Computed values

Calculations on C$_{4}$H$_{6}$AuF$_{6}$N$_{2}$P (space group Pa-3, cubic) (under uniaxial strain of +2% in the [110] direction, other dimensions fixed) with rVV10 yield a uniaxial stress, positive in tension of 0.439 GPa.
With HISS, we obtain for Pt7Co (space group Fm-3m) (on the lattice of Ru7Co) a computed band gap of 0.00 eV.
With PET-OMat-S (machine-learned potential), we obtain for Sr$_{3}$CdPtO$_{6}$ (space group R-3c, rhombohedral) a volume of 14.7 Å³ per atom. When it is measured, the volume is 14.14 Å³/atom (293 K, diffraction).
Calculations on NaAlSe$_{2}$ (space group I-42d, tetragonal) (under uniaxial strain of +1.6% in the [110] direction) with PET-OMat-S+D3(BJ) (machine-learned potential) yield an energy relative to the unstrained cell of -0.417 meV/atom and a uniaxial stress, positive in tension of -0.411 GPa.
With PET-OMAD-S+D3(BJ) (machine-learned potential), we obtain for ordered Cd$_{0.25}$Hg$_{0.75}$S (space group R3m, rhombohedral) (under uniaxial strain of +2.4% in the [1-100] direction) a volume of 24.5 Å³ per atom.
Calculations on Co2B (space group I4/mcm) (+2.4% biaxial strain in the (001) plane, other dimensions held) with HSE06 yield a density of states within about 0.2 eV of the Fermi level of 0.274 states/eV per atom, a spin polarisation near the Fermi level of -12.18 % and a largest spin moment on one atom of 1.786 μB. Experiment gives unstrained Co2B (I4/mcm) an ordered moment of 0.764 μB (for Co, saturation magnetization).
Calculations on Sc2Ge2O7 (space group C2/c) (on the lattice of Al2Ge2O7) with HSE06 yield a computed band gap of 5.81 eV.
Calculations on L10 PtMn with PBEsol (remark: doubtful: the run may have ended in a false, metastable or unconverged electronic or spin state) yield a lattice constant a of 2.742 Å and a lattice constant c of 3.696 Å. In experiments on it, a = 2.83, c = 3.665 Å (L1_0, primitive tetragonal cell).